Calculated properties

r²SCAN predicts that Cs2NaCrF6 [Fm-3m] has a volume of 16.4 Å³ per atom. In the lab, Cs2NaCrF6 (R-3m) shows a volume of 17.06 Å³/atom (diffraction).
GGA-PBEsol predicts that La2Pt3MnSi4 [P-4m2] has a volume of 17.7 Å³ per atom.
HSE gives Cd2HgSSe2 [Cmc21] a volume of 27.9 Å³ per atom.
GGA-PBEsol gives CdGeAsP [P1] a volume of 24.1 Å³ per atom.
r²SCAN predicts that Fr3CsCuBr3 [Amm2] has a volume of 51.4 Å³ per atom.
LDA predicts that Ti2TaMo2 [R-3m] has a volume of 15.6 Å³ per atom.
r²SCAN predicts that Y2Cu2Se [P-6m2] has a volume of 21.4 Å³ per atom.
r2SCAN+D3(BJ) gives Cu2HgSiS3Se [Cm] a volume of 19.6 Å³ per atom.